{"compound": "Al1 Cu1 Ga1 Li1 Se4", "space_group": "Aem2", "method": "PET-OMAD-S (machine-learned potential)", "compression modulus [GPa]": 53}
{"compound": "O7 Pb1 Si2 Zr1", "space_group": "C2", "system": "on the lattice of CaZrSi2O7", "method": "evGW0@PBEsol", "calculated band gap [eV]": 5.6}
{"compound": "Rh-Co-Pt-Al compound RhCoPtAl", "space_group": "Pmmm", "system": "spins 120° spiral", "method": "DFT (LDA)", "largest atomic spin magnetic moment [μB]": 1.212, "E − E(parallel-spin start) [meV per Co atom]": -12.37}
{"compound": "Cr-Ti compound Cr3Ti4", "space_group": "I4/mmm", "method": "DFT (r2SCAN)", "enthalpy of formation [eV atom⁻¹]": 0.2}
{"compound": "Fe5Ni4Si3", "space_group": "Imm2", "method": "HISS", "calculated band gap [eV]": 0.0}
{"compound": "Al2 Ga2 N1 P3", "space_group": "P3m1", "method": "DFT (r2SCAN)", "C33 [GPa]": 229.0, "C44 [GPa]": 48.37, "Poisson's ratio (Hill)": 0.272, "HV (empirical estimate) [GPa]": 8.299, "speed of sound (longitudinal, polycrystalline) [km s⁻¹]": 7.068, "aggregate shear-wave velocity VS [km s⁻¹]": 3.955}
{"compound": "Sc4 Se5 Te1", "space_group": "C2", "method": "hybrid DFT (HSE06)", "calculated smallest direct gap [eV]": 1.880, "directional harmonic mean hole mass ⟨1/mh*⟩⁻¹ [m0]": 0.373}
{"compound": "L1₁-ordered PtCu", "method": "DFT (LDA)", "density of states within about 0.2 eV of the Fermi energy [states/eV per atom]": 0.398, "mean carrier speed at the Fermi energy [10⁵ m/s]": 7.823}
{"compound": "CsPbSb (cesium lead antimonide)", "space_group": "P6_3mc", "method": "vdW-DF-C09", "directional harmonic mean hole mass ⟨1/mh*⟩⁻¹ [m0]": 0.312, "arithmetic mean of the Voigt and Reuss shear moduli [GPa]": 11.46, "VRH-averaged elastic modulus E [GPa]": 29.43, "C11 [GPa]": 35.79, "C12 [GPa]": 18.25}
{"compound": "Al1 As1 Ga1 P1", "space_group": "P3m1", "system": "+3% biaxial strain in the (0001) plane, other dimensions held", "method": "hybrid DFT (HSE06)", "calculated band gap [eV]": 1.6}
{"compound": "Ge1 S6 Sn2", "space_group": "R-3", "system": "at 3 GPa", "method": "r²SCAN+rVV10", "cell length a [Å]": 6.144, "c lattice constant [Å]": 16.78, "crystal density [g/cm^3]": 4.564, "average nearest-neighbor distance [Å]": 2.442, "minimum first-shell distance around Ge [Å]": 2.413, "distance from Ge to its farthest first-shell neighbor [Å]": 2.413}
{"compound": "URh2Si2 (uranium rhodium silicide)", "space_group": "I4/mmm", "method": "PBEsol+SOC", "density of states within about 0.4 eV of the Fermi energy [states/eV per atom]": 1.261, "largest atomic spin magnetic moment [μB]": 1.274, "largest magnitude of the atomic orbital moment μL [μB]": 2.037, "observed": "ordered moment = 1.95 μB (ThCr2Si2 type, for U)"}
{"compound": "Hf2 S1 Se7 Zr2", "space_group": "P3m1", "method": "rev-vdW-DF2", "remark": "doubtful: the gap is so narrow that the bands may be inverted", "directional harmonic mean hole mass ⟨1/mh*⟩⁻¹ [m0]": 0.264}
{"compound": "AgAlSnTe4 (silver aluminum tin telluride)", "space_group": "I-4", "method": "DFT (r2SCAN)", "cell length a [Å]": 6.326, "c lattice constant [Å]": 11.88, "crystal density [g/cm^3]": 5.339, "average nearest-neighbor distance [Å]": 2.685}
{"compound": "Ag2CeN2 (silver cerium nitride)", "space_group": "P-3m1", "system": "+2.4% biaxial strain in the (0001) plane", "method": "HSEsol", "calculated band gap [eV]": 0.7}
{"compound": "V4Pt", "space_group": "Fmmm", "system": "at 12 GPa", "method": "hybrid DFT (HSE06)", "Debye temperature from elastic constants [K]": 340.0}
{"compound": "RbKPb2P2 (rubidium potassium lead phosphide)", "space_group": "P3m1", "method": "PET-MAD-S 1.6 (machine-learned potential)", "volume per atom [Å³ per atom]": 32}
{"compound": "PbMnMgF6 (lead manganese magnesium fluoride)", "space_group": "P312", "method": "PET-OMat-S (machine-learned potential)", "arithmetic mean of the Voigt and Reuss shear moduli [GPa]": 25.84, "VRH-averaged elastic modulus E [GPa]": 68.27, "C11 [GPa]": 104.9, "C12 [GPa]": 52.75, "C13 [GPa]": 49.20, "C33 [GPa]": 72.44}
{"compound": "Al1 Bi2 I1 S4", "space_group": "C2/m", "system": "+1% biaxial strain in the (001) plane", "method": "DFT (r2SCAN)", "cell length a [Å]": 12.28, "unit-cell parameter b [Å]": 3.870, "c lattice constant [Å]": 10.17, "crystal density [g/cm^3]": 5.429, "average nearest-neighbor distance [Å]": 2.613, "minimum first-shell distance around S [Å]": 2.350}
{"compound": "vanadium disulfide", "space_group": "Fmm2", "method": "rev-vdW-DF2", "density of states within about 0.2 eV of the Fermi energy [states/eV per atom]": 0.636, "mean carrier speed at the Fermi energy [10⁵ m/s]": 1.948, "spin polarisation near the Fermi level [%]": -36.19, "largest atomic spin magnetic moment [μB]": 0.658}
{"compound": "Ba3Mn2FeO9 (barium manganese iron oxide)", "space_group": "P3m1", "method": "hybrid DFT (HSE06)", "largest atomic spin magnetic moment [μB]": 3.862}
{"compound": "Mo4Re", "space_group": "I4/m", "method": "PET-OMat-S (machine-learned potential)", "volume per atom [Å³ per atom]": 16}
{"compound": "C4H6N4O3Se2", "space_group": "P-1", "system": "at 2 GPa", "method": "r²SCAN+D3(BJ)", "calculated band gap [eV]": 3.2}
{"compound": "Ti-Ta-Fe compound TiTa4Fe5", "space_group": "P4/mmm", "system": "+2.4% biaxial strain in the (001) plane", "method": "DFT (r2SCAN)", "remark": "doubtful", "net magnetic moment μ [μB per atom]": 0.4}
{"compound": "niobium pentaiodide", "space_group": "P-1", "system": "at 8 GPa", "method": "r²SCAN+D3(BJ)", "distance from Nb to its farthest first-shell neighbor [Å]": 2.831, "ΔV/V0 [%]": -22.65}
{"compound": "NiZrO3 (nickel zirconium oxide)", "space_group": "R-3", "system": "on the lattice of NiTiO3", "method": "WC", "net magnetic moment μ [μB per atom]": 0.4}
{"compound": "TiZr2C2 (titanium zirconium carbide)", "space_group": "Immm", "method": "DFT (r2SCAN)", "crystal density [g/cm^3]": 5.850, "average nearest-neighbor distance [Å]": 2.228, "cell length a [Å]": 3.224, "unit-cell parameter b [Å]": 4.707, "c lattice constant [Å]": 9.516, "mean Ti-site bond distance (CN = 4) [Å]": 2.215}
{"compound": "Zr3WN6", "space_group": "Cmc21", "method": "PET-OMAD-S (machine-learned potential)", "compression modulus [GPa]": 186}
{"compound": "selenium dioxide", "space_group": "P1", "method": "r²SCAN+D3(BJ)", "volume per atom [Å³ per atom]": 16, "observed": "SeO2 (P42/mbc): volume = 14.58 Å³/atom (139 K, diffraction)"}
{"compound": "Nb-W-Ta-Mo compound Nb3W6Ta2Mo", "space_group": "Immm", "system": "at 1.5 GPa", "method": "TASK", "density of states within about 0.4 eV of the Fermi energy [states/eV per atom]": 0.538}
{"compound": "Al2 Li2 S3 Se1", "space_group": "P1", "system": "P1 order with 58% unlike pairs", "method": "PET-OMAD-S (machine-learned potential)", "arithmetic mean of the Voigt and Reuss shear moduli [GPa]": 19.97, "VRH-averaged elastic modulus E [GPa]": 52.22, "maximum zone-centre vibrational frequency of the computational cell [cm^-1]": 515.4, "relative energy vs. C2 ordering [meV/atom]": 71.83, "Poisson's ratio (Hill)": 0.307, "speed of sound (longitudinal, polycrystalline) [km s⁻¹]": 5.353}
{"compound": "Hf3Ge2 (hafnium germanide)", "space_group": "P4/mbm", "system": "-3.6% biaxial strain in the (001) plane, other dimensions held", "method": "HSEsol+SOC", "calculated band gap [eV]": 0.0, "observed": "unstrained Hf3Ge2 (P4/mbm): band gap = 0 eV (metallic, no gap)"}